First-principles data

crystal  symmetry  system  method  remark  result  lab value
hexagonal perovskite Ta4Ba5O15  -  -  HSE  -  calculated min. direct gap 4.54 eV; calculated E_g (with SOC) 4.42 eV  band gap = 4.5 eV (powder, diffuse reflectance)
NiSi64  R-3m  Mg_Si  the study of a defect (r2SCAN, against HSE06's band edges)  -  defect formation energy for a midgap Fermi level, minimized over the allowed atomic chemical potentials 2.26 eV  -
Sm2Ti2O5S2  I4/mmm  -  HSE  4f levels left out  calculated min. direct gap 1.99 eV; calculated E_g (with SOC) 1.90 eV  band gap = 2.0 eV, band gap = 2.13 eV
BeMgTe2  I-42d  Cl_Te  the study of a defect in HSE06 (with r2SCAN+rVV10's lattice and size correction)  -  HSE06 defect acceptor level above the VBM 2.81 eV; deepest defect energy level above the VBM or below the CBM, whichever is closer (DFT-HSE06) 0.34 eV; ionisation energy of the Cl donor (E_CBM − E_D) from HSE06 0.34 eV  -
HgAg4Ge2S7  Cc  -  r²SCAN  -  B_0 51 GPa  -
Mo2O3  P4/mbm  (110) slab  r²SCAN  -  E_surf 0.50 J m-2  -
AlTi2Ge3  Amm2  (001) slab  r2SCAN+rVV10  -  E_surf 1.39 J m-2  -
Ba4Nb2O9  P-6  -  r²SCAN  -  heat of formation -3.14 eV/atom  -
ZrSi2O6  C2/c  (111) slab  r²SCAN  -  ionization potential 6.82 eV  -
Mn3Ag4O8  R32  (11-20) slab  r2SCAN+U  may be polar  E_surf 1.05 J m-2  -
ScSbS3  R3m  -  r2SCAN+rVV10  -  shear modulus of elasticity 24 GPa; tensile modulus 59 GPa  -
CdAg2SiTeS3  Cm  (010) slab  the study of adsorption in HSE06+D4 (starting from r2SCAN's structures)  -  energy of adsorption of CO from the D4-corrected HSE06 hybrid functional -0.44 eV  -
Sc2SiS  Cmcm  -  r²SCAN  -  heat of formation -1.50 eV/atom  -
CdGa4Sb4S  R3m  interstitial Ag  a hydrogen-like model (on r2SCAN+rVV10's band mass)  a hydrogen-like estimate  donor transition level below the conduction band minimum 0.01 eV; depth of the defect's deepest level from the nearer band edge 0.01 eV  -
CsSnS3  P-1  -  derived from HSE06, and from the study of self-trapping (r2SCAN+rVV10, with the carrier's self-interaction removed), with any spin-orbit correction  -  calculated band gap (including any spin-orbit correction) minus the self-trapped hole level depth 1.69 eV  -
In20La11SbO48  F222  -  HSE  -  calculated band gap E_g 2.80 eV  -